Computed values

Y2LuAlS6 (yttrium lutetium aluminum sulfide) (R3) was studied in MACE-MPA-0+D3(BJ) (machine-learned potential), where its mean atomic volume equals 21.8 Å3/atom.

Within DFT-PBEsol, MgBi2HfO6 (magnesium bismuth hafnium oxide) (R3) (+3% shear deformation between [11-20] and [0001]) is found to have a lowest Γ-point phonon frequency excluding acoustic modes (imaginary reported as negative) of 72.48 cm^-1.

Within HSE06+BSE, r-boron nitride is found to have a binding energy of the first direct exciton of 0.832 eV, an EX (lowest bright state) of 5.196 eV and a real part of the complex refractive index at 589 nm with excitonic effects of 2.204. Measurements on BN (cubic, F-43m) find a refractive index of 2.12. Measurements on BN (hexagonal, P63/mmc) find an exciton binding energy of 130 meV, or 0.13 eV.

Within PET-OMat-S (machine-learned potential), PdAuZn intermetallic (Cm) (remark: without LO-TO splitting) is found to have a top zone-centre optical mode of 180 cm^-1.

La2RuZn3 intermetallic (R-3m) was studied in DFT-PBEsol, where its density of states within about 0.2 eV of the Fermi energy equals 0.805 states/eV per atom, its isotropically averaged Drude plasma energy equals 4.136 eV, its Drude ħω_p (ab-plane component) equals 4.393 eV, its Drude ħω_p (c-axis component) equals 3.565 eV, its directionally averaged resistivity–mean free path product equals 11.52 10⁻¹⁶ Ω m² and its bulk resistivity × MFP, basal plane equals 10.97 10⁻¹⁶ Ω m².

Within DFT-PBEsol, LiCu2BiS4 (lithium copper bismuth sulfide) (I-42m) is found to have a calculated band-gap energy of 0.00 eV.

CsRbLa2O4 (cesium rubidium lanthanum oxide) (P-6m2) (under biaxial strain of +3% in the (0001) plane, other dimensions fixed) was studied in HSE06+BSE, where its real part of the complex refractive index at 589 nm with excitonic effects equals 2.058.

Within PET-MAD-S 1.6 (machine-learned potential), Tl4GeSb2Te (I-42m) is found to have a heat of formation of 0.06 eV per atom.

Within DFT-r2SCAN, Ti2In intermetallic (Cmcm) is found to have a density of states within about 0.2 eV of the Fermi energy of 0.858 states/eV per atom.

Within r2SCAN+SOC, InAl3SbAs3 (P3m1) (+3% biaxial strain in the (10-10) plane) is found to have a mean atomic volume of 26.9 Å3/atom.

hafnium silicate (HfSiO4) (I41/amd) ((001) in-plane biaxial strain of -3%) was studied in DFT-PBEsol (remark: without LO-TO splitting), where its top zone-centre optical mode equals 1055 cm^-1. In experiments on unstrained HfSiO4 (I41/amd), the highest zone-centre phonon is 1018 cm⁻¹ (Raman spectroscopy).

Within HSEsol, manganese aluminum boride MAB phase (Cmmm) ((001) in-plane biaxial strain of +3%) is found to have a mean atomic volume of 9.1 Å3/atom. When unstrained Mn2AlB2 (Cmmm) is measured, the volume is 9.35 Å³/atom (diffraction).

Within DFT-r2SCAN, CsRbK2Au2Sb2 (Pm) ((001) in-plane biaxial strain of -1.5%) is found to have a calculated band-gap energy of 1.27 eV.

ReSn2S2Se4 (P3m1) was studied in rVV10, where its mean atomic volume equals 24.3 Å3/atom.

InGaAsBi (P3m1) was studied in HSE12s, where its bulk modulus equals 51 GPa.

InGa2BAs4 (R3m) (under biaxial strain of -2.4% in the (0001) plane, other dimensions fixed) was studied in HISS, where its strain energy equals 15.53 meV/atom and its average in-plane stress (σxx + σyy)/2 (tensile > 0) equals -5.095 GPa.